First-principles data

Calculations on HgCdMg2TeSe3 (No. 1) with PET-OMAD-S (machine-learned potential) yield an energy of formation of -0.72 eV/atom.
With DFT-PBEsol, we obtain for Al6Ti4WMo (No. 8) an energy of formation of -0.27 eV/atom.
With mBEEF, we obtain for MgBaGe (No. 62) an energy of formation of -0.53 eV/atom.
Calculations on Ga3BN4 (No. 215) with rSCAN (remark: doubtful: it includes the strain energy of another functional's geometry) yield an energy of formation of -0.57 eV/atom.
With DFT-r2SCAN, we obtain for MoLa6O12 (No. 148) an energy of formation of -3.44 eV/atom.
With SOGGA, we obtain for ScY2N3 (No. 164) (remark: doubtful: it includes the strain energy of another functional's geometry) an energy of formation of -1.88 eV/atom.
With DFT-PBEsol, we obtain for Li8O2BrCl3 (No. 38) an energy of formation of -1.85 eV/atom.
With DFT-r2SCAN, we obtain for HfZr6In (P-6m2) an energy of formation of -0.12 eV/atom.
With optB88-vdW, we obtain for MoGe (P213) an energy of formation of -0.05 eV/atom.
With DFT-PBEsol, we obtain for Ti2Se3 (No. 11) an energy of formation of -1.23 eV/atom.
With DFT-PBEsol, we obtain for Cr9Mo4 (No. 166) an energy of formation of 0.11 eV/atom.
With r2SCAN+rVV10, we obtain for NiPtY (No. 189) (remark: doubtful: it includes the strain energy of another functional's geometry) an energy of formation of -0.81 eV/atom.
Calculations on β-sodium disulfide with SevenNet-0 (machine-learned potential) yield an energy of formation of -0.83 eV/atom. When it is measured, the formation enthalpy is -398 kJ/mol for Na2S2 (powder, 298.15 K, experimental value quoted from the National Bureau of Standards tables).
With DFT-HSE06, we obtain for InCdPS (No. 160) an energy of formation of -0.52 eV/atom.
Calculations on Ta4HfC2N2 (No. 12) with DFT-PBEsol yield an energy of formation of -0.97 eV/atom.
With MACE-MPA-0 (machine-learned potential), we obtain for MnCa5P4 (No. 8) (remark: not the ground state) an energy of formation of -0.96 eV/atom.